According to RPBE, the (110) surface of MoReS2Te2 in Imm2 (10.0 Å film) (remark: doubtful: it includes the strain energy of another functional's geometry) has a surface energy σ of 0.3 J/m2.
According to DFT-PBEsol, the (11-20) surface of Cd2HgSeTe2 in P3m1 (6.7 Å film) has a surface energy σ of 0.3 J/m2.
At the DFT (LDA) level, Zr2GeSi3N8 in Pm (remark: doubtful: it includes the strain energy of another functional's geometry) shows an enthalpy of formation of -1.3 eV/atom.
According to DFT-PBE, lanthanum yttriate(11-20) in P3m1 (7.6 Å thick layer) has a conduction band minimum below the vacuum level of 1.4 eV.
According to DFT-r2SCAN, a neutral Ge monovacancy (VGe) in IrPdGe in P4/nmm (pure-element reservoirs, 24-atom supercell) (remark: doubtful: the cell's symmetry or starting geometry may have kept it from a lower structure) has a formation energy E_f of 3.4 eV.
At the SevenNet-l3i5 (machine-learned potential) level, a neutral Co monovacancy (VCo) in TiCoSi in P31m (pure-element reservoirs, 27-atom supercell) shows a formation energy E_f of 1.8 eV.
According to DFT-PBE, a Zn-for-Au substitution (ZnAu) in AuAg in R-3m (x_Zn = 12.5%) has a DOS within ~0.4 eV of EF of 0.302 states/eV per atom.
At the PBE+D3(BJ) level, a sheet of Pt3Te2 in I4/mmm (1 layer) (remark: doubtful) shows a DOS within ~0.2 eV of EF of 0.391 states/eV per atom.
At the DFT-PBE level, zincblende cadmium monosulfide(110) in F-43m (8.4 Å thick layer) shows an average nearest-neighbour interatomic distance of 2.499 Å, a film thickness t from the outermost nuclear positions of 6.606 Å and a shortest interatomic distance of 2.482 Å.
According to DFT-r2SCAN, the (100) surface of AgInS2 in Pna21 (10.5 Å film) has a calculated minimum direct energy gap of 1.217 eV. In experiments on bulk AgInS2 (Pna21), the band gap is 1.98 eV (300 K, polarized electroreflectance).
At the DFT-PBEsol level, the (110) surface of HfNiSi in F-43m (10.1 Å film) shows an average nearest-neighbour interatomic distance of 2.405 Å, a film thickness t from the outermost nuclear positions of 8.162 Å and a shortest interatomic distance of 2.338 Å.
At the HSE06@PBE level, BaSiN2(001) in Cmce (3.8 Å thick layer) shows a conduction band minimum below the vacuum level of 1.3 eV.